Compound  Space group  Case  Method  Remark  Result  experiment
Pb3SnO6  R-3  P = 3 GPa  HSE06 hybrid DFT  -  lowest optical-branch frequency at the BZ center (negative for an imaginary mode) 57.48 cm^-1  -
Li3CuAg2At6  P31m  -  HSE06 hybrid DFT  -  electron effective mass 0.17 m_0  -
NaLaVO4  P4/nmm  -  HSE12  not the ground state  computed band gap Eg 3.27 eV  -
AlB2-type MgB2  -  shear strain of +4.5% between the [1-100] and [11-20] directions  CHGNet 0.3.0 (machine-learned potential)  -  E_strain 3.478 meV per atom; shear component of the stress tensor 2.718 GPa  -
BaSrAgBi  F-43m  (111) biaxial strain, ε = +3%  GGA-PBEsol  -  lowest optical-branch frequency at the BZ center (negative for an imaginary mode) 41.25 cm^-1  -
CsRbLa2O4  P-6m2  -  r2SCAN+D3(BJ)  -  electron effective mass 0.64 m_0  -
scheelite-type LuVO4  I41/a  P = 10 GPa  HSE06 hybrid DFT  -  ΔV/V0 -5.389 %  -
Y2Sc2GaN5  Immm  -  HLE16  doubtful  electron effective mass 0.42 m_0  -
Ba2SiO4  I4/mmm  -  r2SCAN meta-GGA  -  computed band gap Eg 3.41 eV  -
LiCa4Ga3N6  Im-3m  -  r2SCAN meta-GGA  without LO-TO splitting  top zone-centre optical mode 961 cm^-1  -
trigonal BaSi2  P-3m1  -  r2SCAN meta-GGA  -  unit-cell parameter a 4.055 Å; lattice parameter c 5.370 Å; mass density 4.202 g/cm^3; nearest-neighbor distance averaged over all atoms 2.730 Å; Ba–neighbour distance averaged over the 6 closest atoms 3.311 Å  a = 4.065, c = 5.347 Å (polycrystal, powder XRD), density = 4.26 g/cm³ (high-pressure form, EuGe2 type)
SrNiRuGe2  I-4m2  (001) biaxial strain, ε = +3%  r2SCAN meta-GGA  -  unit-cell parameter a 4.200 Å; lattice parameter c 10.73 Å; mass density 6.889 g/cm^3; nearest-neighbor distance averaged over all atoms 2.604 Å; smallest first-neighbour distance of ruthenium 2.427 Å; maximum distance from Ru to its first-shell neighbors 2.427 Å  -
Hg4ZnSe4Te  Imm2  -  MACE-MPA-0 (machine-learned potential)  -  enthalpy of formation -0.28 eV/atom  -
PtAlSn  F-43m  -  r2SCAN meta-GGA  -  enthalpy of formation -0.70 eV/atom  -
W6RhNi  Pm-3  -  GGA-PBEsol  -  enthalpy of formation 0.09 eV/atom  -
Cd4Hg3S6Se  R3m  at 1 GPa  PET-MAD-S 1.6+D3(BJ) (machine-learned potential)  -  lowest optical-branch frequency at the BZ center (negative for an imaginary mode) 13.18 cm^-1  -